Simulation summary

Compound; Symmetry; Case; Theory; Remark; Result; experiment
RuAgF6; R-3; +2.4% uniaxial strain along [0001]; r²SCAN; -; maximum local spin moment 2.107 Bohr magnetons; -
Cs2FeF5; P4/mmm; -; r²SCAN; -; maximum local spin moment 4.122 Bohr magnetons; -
Al10WTi; P312, No. 149; +0.5% (0001) biaxial strain; GGA-PBEsol; doubtful; maximum local spin moment 0.298 Bohr magnetons; -
V5MgO12; C2, No. 5; -; r²SCAN+D3(BJ)-ATM; -; maximum local spin moment 1.735 Bohr magnetons; -
C4H12CuN2O6; C2/c, No. 15; -; HSEsol; -; maximum local spin moment 0.738 Bohr magnetons; -
tetragonal perovskite monostrontium ruthenate; I4/mcm, No. 140; -; r²SCAN; doubtful; maximum local spin moment 1.122 Bohr magnetons; SrRuO3 (Pnma): ordered moment 1.4 μB (for Ru, at a low temperature, by neutron diffraction, on a powder)
C12H11Cl3CoN6; P-1, No. 2; P = 2 GPa; RS-DDH; -; maximum local spin moment 2.555 Bohr magnetons; -
GdInSe2; R-3m; -; PBEsol+SOC; -; "maximum local spin moment 6.724 Bohr magnetons; maximum on-site orbital magnetic moment (absolute value) 0.067 Bohr magnetons"; -